DFT results

compound, symmetry, case, functional, remark, result, experiment
triclinic Ag₃₂O₁₅N₁₆TeS₈, P1, -, r2SCANh, -, volume 15 Å³/atom, -
Sr3N2H4, R-3m, -, r2SCAN+rVV10, -, net magnetic moment 0.0 μB/atom, -
tetragonal Ra₃Ge₄Se, I4/mcm, -, r2SCANh, -, calculated band gap 1.4 eV, -
tetragonal SnHg₂GeAs₄, I4̄, (2 1 1) slab, r2SCAN+rVV10, -, surface energy 0.6 J/m2, -
orthorhombic strontium pyrotantalate, Cmcm, -, a fit to the RPA's screening (on r2SCAN's bands), -, inverse range of the screening 1.38 Å⁻¹, -
rhombohedral PtY₈CaTe₈, R3̄, (21̄1̄6) slab, DFT-r2SCAN, "on (2−1−16), next to Pt and Y", barrier to splitting adsorbed H2 in r2SCAN 0.22 eV; transition-state energy for splitting H2 in r2SCAN 0.00 eV; energy of H2's fragments side by side in r2SCAN -0.63 eV, -
cubic zinc tungstate, F4̄3m, -, DFT-HSE06, -, volume 26 Å³/atom, "ZnWO4 (P2/c): volume = 11.07 Å³/atom (293 K, diffraction)"
trigonal Os₂ThP₂, P3₂21, -, DFT-r2SCAN, -, density 12.42 g/cm³; energy above competing phases -36 meV/atom; cohesive energy 6.71 eV/atom, -
orthorhombic SnPtSe, Pca2₁, -, DFT-HSE06, -, calculated band gap 0.7 eV, -
orthorhombic Pd₂Zr₃Hf, Fmm2, -, DFT-r2SCAN, -, shear modulus 29 GPa; Young's modulus 81 GPa, -
stannite HgCu₂SiTe₄, I4̄2m, -, HSEsol, -, calculated band gap 0.9 eV, -
trigonal NiHf₂Ge₂PS, P3̄m1, -, DFT-r2SCAN, -, volume 19 Å³/atom, -
Ba4GeTe2, Pbam, -, r2SCAN+rVV10, -, formation energy -1.4 eV/atom, -
orthorhombic AlPtSm, Pnma, -, DFT-r2SCAN, -, density 10.14 g/cm³; energy above competing phases -54 meV/atom; states at Fermi level 0.56 per eV per atom, -
monoclinic ScBiSr₂O₆, P2₁/c, (1 0 1̄) slab, DFT-r2SCAN, -, surface energy 1.3 J/m2, -
MgZn17P4Se4S8, P-42m, -, r2SCAN+rVV10, -, net magnetic moment 0.0 μB/atom, -